In the lab, unstrained FeSi (P213) shows a smallest direct gap of 0.08 eV (single crystal, 4.2 K, infrared reflectivity and THz spectroscopy). HSE gives epsilon-FeSi (P213) (-1.5% biaxial strain in the (110) plane) a calculated min. direct gap of 1.515 eV, a median of the optical transition energies of 4.789 eV, an E(ε) − E(0) of 9.128 meV/atom and a mean in-plane normal stress in the tension-positive convention of -9.295 GPa.
HSE06@PBE predicts that In5Ga3Se8 (#156) (+2% uniaxial deformation along [11-20], cell otherwise fixed) has a calculated min. direct gap of 0.929 eV.
TPSS gives Ge3Sn2SeTe4 (#44) ((001) in-plane biaxial strain of +3%) (remark: doubtful: the gap is so narrow that the bands may be crossed or inverted) a calculated min. direct gap of 0.127 eV.
HLE17 gives Cs3Rb2CuSbP (#160) a calculated min. direct gap of 1.742 eV.
optB88-vdW gives LaAlS3 (R-3c) (-3% uniaxial strain along [1-100]) (remark: doubtful: the cells may differ in a second way, such as a distortion that only some of them made, so their differences needn't come from the stated change) a calculated min. direct gap of 1.407 eV.
HSE gives CSi5 (#155) ((0001) in-plane biaxial strain of +1%) a calculated min. direct gap of 1.587 eV, an E(ε) − E(0) of 3.108 meV/atom and a mean in-plane normal stress in the tension-positive convention of 3.066 GPa.
HSE06+D3(BJ) predicts that C5H5ClIAs (#11) has a calculated min. direct gap of 3.256 eV.
r²SCAN+rVV10 predicts that Ge2H6Zn (P21/c) has a calculated min. direct gap of 3.132 eV.
SCAN+rVV10 predicts that PbBiSe2F (#129) (constrained to the BaBiSe2F lattice) has a calculated min. direct gap of 0.851 eV.
DFT-LDA predicts that CsRbOsO4 (#82) has a calculated min. direct gap of 1.510 eV.
HSE06+D3 gives Al2Se5 (#12) (pressurized to 3 GPa) a calculated min. direct gap of 2.361 eV.
r²SCAN gives a sheet of B2NSb (+0.75% biaxial strain in its plane) a calculated min. direct gap of 0.389 eV.